When anti-Ruddlesden-Popper Ca$_4$Sb$_2$O is calculated with MACE-MPA-0+D3(BJ) (machine-learned potential), the average volume per atom is 25.1 A^3/atom. When it is measured, the volume is 25.53 Å³/atom (diffraction). We ran PBE on CoNiCu2 in P3m1 and found that its magnetization M is 0.46 μB per atom. When NiAgAl$_2$ in R3m ((0001) in-plane biaxial strain of +3%, no out-of-plane cell relaxation) is calculated with PBE (remark: doubtful), the E(ε) − E(0) is 17.41 meV atom⁻¹. We ran PBE on GaAl$_2$PAs$_2$ in P3m1 (+0.75% [0001] uniaxial strain) and found that its unit cell dimension a is 3.995 Å, its cell length c is 9.880 Å, its theoretical density is 3.703 g/cc, its avg. NN distance r$_{NN}$ is 2.438 Å, its shortest As nearest-neighbour distance is 2.463 Å and its distance from arsenic to the furthest atom in its first coordination sphere is 2.495 Å. When tetragonal Ruddlesden-Popper Sr$_3$Hf$_2$O$_7$ (under 3 GPa) is calculated with HSE06, the computed smallest direct gap is 5.508 eV. We ran PET-OMat-S (machine-learned potential) on Ga2AlAs2Sb in P3m1 and found that its polycrystalline shear modulus in the Voigt-Reuss-Hill approximation is 33.44 GPa, its VRH-averaged elastic modulus E is 83.37 GPa, its elastic constant C$_{11}$ is 104.3 GPa, its elastic constant C$_{12}$ is 32.35 GPa, its elastic constant C$_{13}$ is 26.28 GPa and its elastic constant C$_{33}$ is 115.1 GPa. When a two-dimensional crystal of ordered W$_{0.5}$Mo$_{0.5}$Se$_2$ is calculated with PBE, the computed smallest direct gap is 1.462 eV. We ran PBE0@PBE on cubic barium zirconate in Pm$\bar{3}$m and found that its computed band gap is 5.72 eV. Experimentally, it has a band gap of 4.97 eV (powder, 295 K, diffuse reflectance). When ordered Ta$_{0.5}$Nb$_{0.5}$N in Pmm2 is calculated with PET-OMat-S (machine-learned potential), the minimum optical phonon frequency ω$_{min}$ at the Γ point (imaginary modes negative) is 198.4 cm-1. We ran PBEsol on ordered BaZr$_{0.5}$Ti$_{0.5}$O$_3$ in Fm$\bar{3}$m (+1.6% biaxial strain parallel to (110)) and found that its average ε$_∞$ is 5.703 and its n$_∞$ (orientational average) is 2.388. We ran PBE+SOC on a two-dimensional crystal of SnSSe and found that its harmonic average of the effective mass of holes over crystal directions is 0.321 m₀. We ran PBE on ordered InGa$_{0.5}$Al$_{0.5}$Se$_3$ in R3 (+1% [0001] uniaxial strain) and found that its average lateral strain is -0.232 %.